First-principles data

Li3Ca2SbO6 (C2/m)
functional: AFQMC on cohesion (against r²SCAN)
AFQMC correction to the cohesive energy: -0.03 eV/atom

RbIn3Al4Se8 (P1)
functional: r²SCAN+rVV10
theoretical electronic band gap: 1.64 eV

wurtzite AlN (P63mc)
functional: HSE06 hybrid DFT
formation energy per atom: -1.51 eV/atom
measured: formation enthalpy = -318 kJ/mol (298 K, Kubaschewski thermochemical tables)

MgGeO2(OH)2 (P21)
functional: HSE06+D3
formation energy per atom: -1.82 eV/atom

FePO4 (I41/amd), (301) surface
functional: r²SCAN+U
specific surface energy: 0.71 J/m²

VPd2Cu (Pmmm)
functional: r2SCAN meta-GGA
magnetic moment per atom: 0.00 μB/atom

K2Ag4CdF16 (P422), (201) surface
functional: r2SCAN meta-GGA
remark: perhaps lowered by a distortion
specific surface energy: 0.38 J/m²

Cu29MgO24(AsO4)4 (P-1)
functional: r2SCAN meta-GGA
crystallographic density D_x: 5.87 g/cc
formation energy ΔE_cp relative to the most competing phases: 29 meV/atom
cohesive energy E_c: 4.16 eV/atom

GaSn3S7 (R-3)
functional: r²SCAN+rVV10
V/N: 22.5 A^3/atom

palladium aluminate (C2/m)
functional: r2SCAN meta-GGA
V/N: 9.9 A^3/atom

wurtzite-derived beryllium silicon nitride
functional: HSE06 hybrid DFT
V/N: 8.3 A^3/atom
measured: volume = 8.36 Å³/atom (diffraction)

Sr3La2Sb4 (P21)
functional: r2SCAN meta-GGA
theoretical electronic band gap: 0.54 eV